At the PET-OMat-S+D3(BJ) (machine-learned potential) level, zinc blende InP shows a volume of 25.6 Å^3/atom. When it is measured, the volume is 25.03 Å³/atom (diffraction). According to DFT-r2SCAN, an isolated sheet of PtS₃SeTi (remark: doubtful) has an IP of 6.32 eV. According to PBE+U, CrF₂O₆V₃ (#38) has a largest on-site spin moment of 2.940 Bohr magnetons. At the PBE+D3(BJ) level, BiSb₅Te₉ (#8) shows a min. Te–1NN distance of 2.991 Å and a distance from tellurium to the furthest atom in its first coordination sphere of 3.208 Å. At the DFT-PBEsol level, HgS₄Zn₃ (#156) shows a hole effective mass mh* harmonically averaged over directions of 0.362 m₀. According to DFT (LDA), NbO₄W (#119) (under uniaxial strain of +1.5% in the [100] direction) has a c of 8.319 Å, a volumetric mass density of 8.684 g/cm3, an average nearest-neighbor distance of 1.973 Å, a min. O–1NN distance of 1.962 Å, a distance from oxygen to the furthest atom in its first coordination sphere of 2.121 Å and an average lateral strain of -0.166 %. According to DFT-r2SCAN, CuTi (#194) (remark: doubtful) has a lowest Γ-point phonon frequency excluding acoustic modes (imaginary reported as negative) of 121.5 1/cm. According to HSE06@PBE, AgLiSb2F12 (R-3m) (at 5 GPa) has a theoretical Eg (direct) of 3.670 eV. According to PET-OMat-S (machine-learned potential), C₂MoSi (#115) (under biaxial strain of +1% in the (001) plane) has a volume of 11.8 Å^3/atom. According to PET-OMat-S (machine-learned potential), Sc4YN5 (I4/mmm) (+1% uniaxial strain along [001], other dimensions held) has a strain energy Es of 1.293 meV/atom and a uniaxial stress σ (positive in tension) of 3.348 GPa. At the PET-OMAD-S (machine-learned potential) level, HfO₈TiW₂ (#35) (under biaxial strain of +1.5% in the (001) plane, other dimensions fixed) shows a strain energy Es of 8.525 meV/atom and a mean in-plane stress σ∥ (positive = tensile) of 7.626 GPa. At the DFT-PBEsol level, ScInN2 (Pna21) shows an E_f of -0.89 eV atom⁻¹.